DFT results

PBEsol+D3(BJ) gives orthorhombic ZnGeN2 [Pna21] a calculated minimum direct band gap of 1.962 eV. When it is measured, the band gap is 3.4 eV (beta-NaFeO2-type orthorhombic, powder, UV-vis diffuse reflectance).